## Al2NP (P3m1), [0001], [1-100] shear strain component = +6.75%
PET-OMat-S (machine-learned potential) results
lowest ω_opt(Γ) (< 0 if imaginary): 152.8 cm⁻¹

## B2NP (P-4m2)
r²SCAN+rVV10 results
effective mass of electrons: 0.30 m_0

## Fe3ReO6 (P2_1/c)
PBE+U results
cell length a: 5.373 Å
length of lattice vector b: 5.320 Å
unit-cell parameter c: 9.445 Å
β (conventional cell): 124.2 deg

## CoAs (P63mc)
GGA-PBEsol results
mean atomic volume: 14.3 Å³ per atom
experimental value: CoAs (Cmcm): volume = 13.43 Å³/atom (diffraction)

## lanthanum arsenide (P6_3/mmc), hexagonal wurtzite as starting point
SevenNet-0 (machine-learned potential) results
compression modulus: 43 GPa
experimental value: LaAs (Fm-3m): bulk modulus = 92 GPa

## Ca2In2O5 (Pmm2)
DFT-LDA results
remark: doubtful
harmonic average of the effective mass of holes over crystal directions: 1.387 m_0

## SnSiO4 (P2_1), at a pressure of 7.5 GPa
HSE06@PBE results
calculated band gap: 4.21 eV

## Li2CoSnS4 (Fmm2)
HSEsol results
calculated band gap: 2.39 eV
experimental value: Li2CoSnS4 (monoclinic, Pc): band gap = 2.42 eV

## LaBiFe2O6 (R3)
GGA-PBEsol results
crystallographic density Dx: 8.156 g/cm³
average nearest-neighbor distance: 2.015 Å
cell length a: 5.473 Å
unit-cell parameter c: 13.08 Å
average distance from the La site to its 6 nearest neighbors: 2.557 Å

## beta-Sn-type indium antimonide, -1% isotropic strain within the (001) plane
r²SCAN results
average DOS within approximately ±0.2 eV of the Fermi level: 0.378 states/eV per atom
mean Fermi speed: 12.58 10⁵ m/s
strain energy Es: 1.751 meV per atom
half-trace of the in-plane stress tensor (compression negative): -1.129 GPa

## Cu2CdSnO4 (P-3m1), +1.6% isotropic strain within the (11-20) plane
DFT-LDA results
strain energy Es: 4.252 meV per atom
half-trace of the in-plane stress tensor (compression negative): 3.186 GPa

## SbSBr (Pnma), +2.4% biaxial strain in the (100) plane, other dimensions held
DFT-LDA results
harmonic average of the effective mass of holes over crystal directions: 0.649 m_0
strain energy Es: 7.090 meV per atom
half-trace of the in-plane stress tensor (compression negative): 1.733 GPa

## CaTiO2Te (P3m1), [0001], [1-100] shear strain component = +6.75%
SevenNet-0 (machine-learned potential) results
strain energy Es: 7.998 meV per atom
shear stress τ: 2.143 GPa

## LaBiAl2O6 (R32)
HSE results
calculated direct gap Eg,dir: 3.773 eV

## NiAl2B6 (C2/m)
MACE-MPA-0 (machine-learned potential) results
mean atomic volume: 8.2 Å³ per atom

## NiCu5 (P4/mmm), uniaxially strained by -0.5% along [100]
GGA-PBE results
calculated band gap: 0.00 eV

## ZnHgSeTe (P3m1)
DFT-LDA results
remark: doubtful: it includes the strain energy of another functional's geometry
E_f: -0.29 eV atom⁻¹

## Li2AlPTe (P4/mmm), at the lattice parameters of Li2GaPTe
revPBE+SOC results
calculated band gap: 0.00 eV

## SnVS4, 2D form
GGA-PBEsol results
vacuum work function: 5.94 eV

## NbVO5 (Cm), +2.4% (010) biaxial strain, out-of-plane dimension fixed
GGA-PBEsol results
remark: doubtful
shortest V nearest-neighbour distance: 1.588 Å

## SnSSe (P3m1), +1.6% (0001) biaxial strain, out-of-plane dimension fixed
SevenNet-0+D3(BJ) (machine-learned potential) results
strain energy Es: 4.491 meV per atom
half-trace of the in-plane stress tensor (compression negative): 1.841 GPa

## NbW3S7Se (P3m1), uniaxially strained by -0.8% along [11-20]
GFN1-xTB (tight binding) results
calculated band gap: 0.00 eV

## Cd2ZnTe3 (I-4m2)
r²SCAN results
mean atomic volume: 33.0 Å³ per atom

## MgSc2SnO6 (Imm2)
rigid-ion Morse (force field) results
lowest ω_opt(Γ) (< 0 if imaginary): -94.52 cm⁻¹